DFT results

With GGA-PBEsol, we obtain for Li4HCl2Br [P2/m] a Debye temperature Θ_D from the average sound velocity of 367.1 K. With DD-PBE0, we obtain for LiCdSeCl [R3m, rhombohedral] a calculated electronic band gap of 2.97 eV. Calculations on Ti₂NbBi [P4/mmm, tetragonal] with LAK yield a ΔE_f of -0.05 eV atom⁻¹. With HSE06+D3(BJ), we obtain for ScInSb₂Se₆ [Pm, monoclinic] an energy of mixing ΔE_mix (reference states: ScSbSe₃ and InSbSe₃, both in space group P21/m) of 6.759 meV atom⁻¹. Calculations on MoF5 [C2/c] with rVV10 yield a total magnetic moment per atom of 0.17 μB per atom. Calculations on YBi3O4Se2 [Amm2] (-0.5% biaxial strain in the (001) plane) with r2SCAN meta-GGA yield a static dielectric constant of 81.6. Calculations on In4BiSb3 [P-43m] (+0.8% uniaxial strain along [001]) with HSE06 hybrid DFT yield a calculated electronic band gap of 0.00 eV. With GW (G0W0 from HSE06), we obtain for 1T-HfS2 [P-3m1] (+3% uniaxial strain along [1-100], other dimensions held) a calculated electronic band gap of 2.26 eV. In the lab, unstrained HfS2 (1T octahedral layered, P-3m1) shows a band gap of 1.96 eV. With GGA-PBEsol, we obtain for MgScInSi [Pmmm, orthorhombic] (keeping the MgScInAl lattice) a D(E) averaged from about 0.2 eV below to about 0.2 eV above E_F of 0.475 states/eV per atom, a mean carrier speed at the Fermi energy of 6.013 10⁵ m/s, an unscreened plasma energy averaged over polarisation directions of 5.752 eV and a direction-averaged resistivity scaling figure of merit (ρ_0λ) of 11.14 10⁻¹⁶ Ω m². Calculations on TiSSe [P3m1, trigonal] with r²SCAN+rVV10 yield a calculated electronic band gap of 0.00 eV. Calculations on PtAgCu3 [R3m] with GGA-PBEsol yield a ΔE_f of 0.02 eV atom⁻¹. With HSE03, we obtain for TiZrS3Se [Cm] a calculated electronic band gap of 0.79 eV. With GW (G0W0 from r²SCAN), we obtain for Pb₃Sn₂SeTe₄ [R3̄m, rhombohedral] a calculated electronic band gap of 0.60 eV. Calculations on HfZrPd2 [Pmmm] (on the lattice of HfZrAu2) with HSE06 hybrid DFT yield a D(E) averaged from about 0.2 eV below to about 0.2 eV above E_F of 0.764 states/eV per atom and a mean carrier speed at the Fermi energy of 5.233 10⁵ m/s. With HSE06 hybrid DFT, we obtain for Mg₃ZnSi₂O₈ [Cm, monoclinic] ([001] axis strained uniaxially by +2%) an atomic volume of 8.8 A^3/atom. With GGA-PBEsol, we obtain for Li₃N [Pm3̄m, cubic] ([001] axis strained uniaxially by -1.5%) a frequency of the lowest Γ-point optical mode (negative values denote imaginary frequencies) of 247.6 cm⁻¹. Calculations on MgLaPd₂Al [I4̄m2, tetragonal] with r2SCAN meta-GGA yield a phonon-limited basal-plane resistivity at room temperature of 18.14 μΩ cm, a 300 K lattice-scattering resistivity along c of 35.03 μΩ cm, a λ_e-ph of 0.434 and an electron mean free path (EMFP) at room temperature of 6.461 nm. Calculations on high-temperature tetragonal NbPO₅ ((100)-plane biaxial strain: +0.8%) with DD-RSH-CAM yield a calculated electronic band gap of 6.79 eV. Calculations on Pt₃Se₈ [R3̄, rhombohedral] with r2SCAN meta-GGA yield an atomic volume of 21.0 A^3/atom. Calculations on NaCuC₂ [P4/mmm, tetragonal] ([100] axis strained uniaxially by +1%) with GGA-PBEsol (remark: doubtful) yield a mean electronic dielectric constant ε_∞ of 4.856 and a n_avg (long-wavelength limit, mean over directions) of 2.204. Calculations on B₂Cl₃I₃ [P6̄, hexagonal] (under 1.5 GPa) with DFT-LDA yield an atomic volume of 27.3 A^3/atom. Calculations on TaPt [P4/nmm] (+1.5% biaxial strain in the (100) plane) with WC yield a D(E) averaged from about 0.2 eV below to about 0.2 eV above E_F of 0.466 states/eV per atom and a mean carrier speed at the Fermi energy of 5.645 10⁵ m/s. Calculations on FrBiBr₆ [R3̄, rhombohedral] with PET-MAD-S 1.6 (machine-learned potential) yield a C44 of 4.39 GPa, a ν (Hill average) of 0.343, a polycrystalline longitudinal elastic wave velocity v_l of 2.099 km s⁻¹, a transverse sound velocity v_t of the polycrystalline aggregate of 1.027 km s⁻¹ and a Debye temperature Θ_D from the average sound velocity of 104.4 K. With GGA-PBEsol, we obtain for GaBP₂ [R3m, rhombohedral] a frequency of the lowest Γ-point optical mode (negative values denote imaginary frequencies) of 122.2 cm⁻¹.